{"formula": "tetragonal ordered In0.75Ga0.25Se", "sg": "I422", "case": "+1.2% biaxial strain in the (110) plane", "xc": "PET-MAD-S 1.6 (machine-learned potential)", "mean atomic volume [Å^3/atom]": 27.6}
{"formula": "orthorhombic BaO3PdSr", "sg": "Imm2", "case": "at 3 GPa", "xc": "HSE06@PBE", "calculated band gap [eV]": 2.14}
{"formula": "tetragonal Ge2Hf2NiPt", "sg": "P-4m2", "case": "+2% biaxial strain in the (001) plane", "xc": "r2SCAN", "total energy per atom referenced to zero strain [meV atom⁻¹]": 9.991, "average in-plane stress (tensile positive) [GPa]": 4.507}
{"formula": "trigonal CoMnPt2", "sg": "P3m1", "xc": "PET-OMat-S (machine-learned potential)", "remark": "not the ground state", "VRH shear modulus G [GPa]": 44.65, "VRH-averaged elastic modulus E [GPa]": 123.1, "elastic constant C11 [GPa]": 250.5, "elastic constant C12 [GPa]": 155.1, "elastic constant C13 [GPa]": 113.2, "elastic constant C33 [GPa]": 260.6}
{"formula": "trigonal O4SiTi", "sg": "P321", "xc": "LDA", "mean atomic volume [Å^3/atom]": 17.0}
{"formula": "Ni", "sg": "Fm-3m", "observed": "saturation moment per atom 0.606 μB (extrapolated to 0 K)", "xc": "PBEsol", "net magnetization [Bohr magnetons per atom]": 0.62}
{"formula": "tetragonal Ni2OSe", "sg": "P4/mmm", "case": "at 2.5 GPa", "xc": "PBEsol", "mean atomic volume [Å^3/atom]": 11.9}
{"formula": "tetragonal In2CH2", "sg": "I-4m2", "case": "on the lattice of Y2CH2", "xc": "r2SCAN", "calculated band gap [eV]": 1.01}
{"formula": "Sb2SeTe2", "case": "two-dimensional structure, -0.5% uniaxial strain along a shortest lattice vector", "xc": "MACE-MPA-0 (machine-learned potential)", "lowest optical-branch frequency at the BZ center (negative for an imaginary mode) [cm⁻¹]": 49.56}
{"formula": "orthorhombic GeSiV", "sg": "Fdd2", "case": "+1.5% uniaxial strain along [100]", "xc": "LDA", "DOS within ~0.2 eV of EF [states/eV per atom]": 0.642}
{"formula": "triclinic O10PdPtSe4", "sg": "P-1", "xc": "PBE0@PBE", "calculated smallest valence-to-conduction band gap at the same k-point [eV]": 3.002}
{"formula": "BiNiO3", "sg": "P4mm", "case": "at 6 GPa", "xc": "LDA", "DOS within ~0.2 eV of EF [states/eV per atom]": 0.290}
{"formula": "hexagonal HgPbSe2", "sg": "P-6m2", "xc": "rVV10", "DOS within ~0.2 eV of EF [states/eV per atom]": 0.222}
{"formula": "cubic Cu2Pt", "sg": "Fm-3m", "xc": "LAK", "mean atomic volume [Å^3/atom]": 16.7}
{"formula": "2H-Ge", "case": "-2.4% biaxial strain in the (10-10) plane", "xc": "Tersoff (force field)", "total energy per atom referenced to zero strain [meV atom⁻¹]": 15.03, "average in-plane stress (tensile positive) [GPa]": -4.595}
{"formula": "trigonal ordered W0.5Mo0.5S1.5Te0.5", "sg": "P3m1", "case": "+0.8% biaxial strain in the (0001) plane", "xc": "MACE-MPA-0+D3(BJ) (machine-learned potential)", "mean atomic volume [Å^3/atom]": 19.4}
{"formula": "HfNbC2", "sg": "P4/mmm", "case": "+0.8% biaxial strain in the (100) plane", "xc": "PBE", "mean atomic volume [Å^3/atom]": 12.0}
{"formula": "4H-GaSe", "observed": "GaSe (P63mc): band gap 3.5 eV (film, 1 layer, 77 K, scanning tunnelling spectroscopy)", "xc": "rVV10", "calculated smallest valence-to-conduction band gap at the same k-point [eV]": 0.593}
{"formula": "cubic Laves phase Au2Bi", "case": "at 1 GPa", "xc": "LDA", "DOS within ~0.2 eV of EF [states/eV per atom]": 0.226}
{"formula": "rhombohedral Al2S3", "sg": "R-3", "observed": "Al2S3 (P61): band gap 4.1 eV", "xc": "PW91", "calculated smallest valence-to-conduction band gap at the same k-point [eV]": 2.411}
{"formula": "triclinic CoO16V8Zn3", "sg": "P1", "xc": "r2SCAN", "net magnetization [Bohr magnetons per atom]": 0.46}
{"formula": "tetragonal KLuTe2", "sg": "I4/mcm", "xc": "SevenNet-0 (machine-learned potential)", "ΔHf [eV per atom]": -1.19}
{"formula": "KLiH2S2", "sg": "P-4m2", "case": "at 8 GPa", "xc": "PET-OMAD-S (machine-learned potential)", "remark": "without LO-TO splitting", "highest Γ-point phonon frequency [cm⁻¹]": 2422}
{"formula": "tetragonal AgCl2Cu", "sg": "P-4m2", "xc": "GW (G0W0 from PBE)", "calculated band gap [eV]": 1.23}